Simulation summary

| Compound | Space group | Case | Theory | Cell volume per atom [Å³ per atom] | lab value |
|---|---|---|---|---|---|
| zinc silicate phase III | - | - | r²SCAN | 12.4 | Zn2SiO4 (R-3): volume = 12.46 Å³/atom (diffraction) |
| hexagonal potassium diselenide | P-62m | - | r2SCAN+rVV10 | 33.8 | - |
| orthorhombic KCuIn2Se4 (potassium copper indium selenide) | Cmcm | - | r2SCAN+rVV10 | 24.4 | - |
| W54F | P-4m2 | no spin | r²SCAN | 15.8 | - |
| cubic LiMgPdGa intermetallic | F-43m | - | r²SCAN | 15.0 | - |
| pre-perovskite PTO | - | - | HSE | 14.8 | volume = 14.65 Å³/atom (293 K, diffraction) |
| monoclinic Mg17Al11Pb intermetallic | Cm | - | r²SCAN | 20.2 | - |
| MgIn2SnN4 | I-4 | - | r²SCAN | 14.7 | - |
| orthorhombic calcium titanate | Pnma | - | r²SCAN | 11.1 | volume = 11.17 Å³/atom (diffraction) |
| tetragonal TlLaMo2O8 (thallium lanthanum molybdenum oxide) | I-4 | - | HSE | 15.5 | - |
| orthorhombic PdSbO4 | Cmmm | - | r²SCAN | 11.6 | - |
| tetragonal SrMgIn3 intermetallic | I-4m2 | - | r2SCAN+rVV10 | 27.5 | - |
| tetragonal CaY4Zn5 intermetallic | P4/mmm | - | r²SCAN | 23.0 | - |
| Lu6In5BO18 | Cm | - | r2SCANh | 12.9 | - |
| trigonal BaRh intermetallic | P-3m1 | - | r²SCAN | 38.5 | - |
| tetragonal PbLa2O2 (lead lanthanum oxide) | I4/mmm | - | r²SCAN | 24.3 | - |